Calculated properties

* Ga4AlSbAs4 (R3m, #160): PBEsol cell volume per atom 23.9 Å³ per atom
* Sr2FeMnO6 (strontium iron manganese oxide) (Fm-3m, #225): PBEsol cell volume per atom 11.0 Å³ per atom
* RuVO4 (ruthenium vanadium oxide) (Cmmm, #65), biaxially strained by -1.5% in the (001) plane: PBEsol electronic DOS in a window of about ±0.2 eV centered on the Fermi energy 0.621 states/eV per atom, E_strain 6.605 meV atom⁻¹, average in-plane normal stress (+ tensile, − compressive) -6.462 GPa
* MoTi intermetallic (Pm-3m, #221): PBE electronic DOS in a window of about ±0.2 eV centered on the Fermi energy 1.677 states/eV per atom, mean Fermi speed 4.347 10⁵ m/s
* La2RuAlO6 (P4/mmm), at 3 GPa: PBEsol electronic DOS in a window of about ±0.2 eV centered on the Fermi energy 0.348 states/eV per atom, DOS spin polarization near EF -4.12 %
* Mg4STe3 (P-4m2), +1.5% biaxial strain in the (001) plane: GW (G0W0 from PBEsol) computed bandgap energy 3.24 eV
* Tl2VF5 (thallium vanadium fluoride) (Cmcm, #63): PBE+U cell volume per atom 20.8 Å³ per atom
* Mg3Zn5O8 (magnesium zinc oxide) (Pm, #6): HSE06@PBE computed bandgap energy 3.39 eV
* WMo2GeSi5 (Cm, #8), [010] axis strained uniaxially by -1.2%: LAK electronic DOS in a window of about ±0.2 eV centered on the Fermi energy 0.066 states/eV per atom
* Lu2O3 (lutetium sesquioxide) (P-3m1, #164): revPBE computed bandgap energy 3.62 eV [lab value: Lu2O3 (Ia-3): band gap = 5.5 eV]
* MgCdO2 (magnesium cadmium oxide) (P3m1, #156): PBEsol+D3 (remark: doubtful: it includes the strain energy of another functional's geometry) E_form -1.82 eV per atom
* CrPSe4, 2D sheet: PBEsol ionization energy 5.17 eV
* Sc2YInO6 (R3): r2SCAN (remark: doubtful) directional harmonic mean hole mass ⟨1/mh*⟩⁻¹ 2.924 m_e
* TiAgAl2 (P4/mmm): PET-OMat-S (machine-learned potential) bulk modulus K 105 GPa
* rock-salt cadmium monoxide, [110] axis strained uniaxially by +1.6%: r2SCAN (remark: without LO-TO splitting) highest Γ-point phonon frequency 285 cm-1 [lab value: unstrained CdO (rocksalt, Fm-3m): highest zone-centre phonon = 262 cm⁻¹ (infrared measurements)]
* SrPbCl4 (R-3m), +4.5% uniaxial strain along [11-20], other dimensions held: PET-MAD-S 1.6 (machine-learned potential) E_strain 9.788 meV atom⁻¹, tension-positive uniaxial stress 2.319 GPa